- WMo3Te8 [No. 44]: PET-OMAD-S (machine-learned potential) (remark: doubtful: it includes the strain energy of another functional's geometry) E_f -0.2 eV per atom
- Co6ZnGeC2 [No. 123], -1.6% biaxial strain in the (001) plane: PET-OMAD-S (machine-learned potential) E_strained − E_unstrained 7.913 meV/atom, average of the two in-plane principal stresses (tension taken as positive) -8.029 GPa
- Rb2FBr [No. 127], at 2 GPa: PET-OMAD-S (machine-learned potential) mean atomic volume 27 Å³ per atom
- Si2CO6 [C2]: MACE-MPA-0 (machine-learned potential) mean atomic volume 11 Å³ per atom
- In4P2AsSb [Pmm2]: PBE mass per unit volume 5.036 g/cm3, mean distance to the closest neighbouring atom 2.656 Å, length of lattice vector a 4.375 Å, lattice constant b 4.375 Å, c-axis lattice parameter 12.37 Å, average distance from the In site to its 4 nearest neighbors 2.681 Å
- Zr2GeSiO8 [No. 47]: PBEsol mean atomic volume 11 Å³ per atom
- Li2PtF6 [No. 136], +1% biaxial strain in the (001) plane: PBE E_strained − E_unstrained 0.689 meV/atom, average of the two in-plane principal stresses (tension taken as positive) 0.952 GPa
- Ni3Zn3Sn2 [No. 25]: PBE E_f 0.0 eV per atom
- Ga4NAs3 [No. 65]: GFN1-xTB (tight binding) mean atomic volume 17 Å³ per atom
- Cu3Au3Sn2 [No. 38]: PET-OMat-S (machine-learned potential) mean atomic volume 18 Å³ per atom
- RhPt [P-6m2], at 8 GPa: TPSS DOS within ~0.2 eV of EF 1.921 states/eV per atom, average Fermi velocity 3.324 10⁵ m/s
- LiTaO3 [No. 63], -3% biaxial strain in the (100) plane: PET-OMAD-S (machine-learned potential) mean atomic volume 13 Å³ per atom; vs observed: unstrained LiTaO3 (R3c): volume 10.57 Å³/atom (293 K, diffraction)
- ZrN [No. 194], +1% uniaxial strain along [0001]: r2SCAN (remark: without LO-TO splitting) top zone-centre optical mode 603 cm-1
- α-LiAlO2 [No. 166], -1% uniaxial strain along [0001]: PBEsol E_strained − E_unstrained 0.568 meV/atom, longitudinal stress in uniaxial tension (+) or compression (−) -2.383 GPa
- In2Ga2AsSb3 [No. 8], +1% biaxial strain in the (001) plane: PBEsol mean atomic volume 30 Å³ per atom
- Zn2STe [No. 156]: PBE (remark: without LO-TO splitting) top zone-centre optical mode 281 cm-1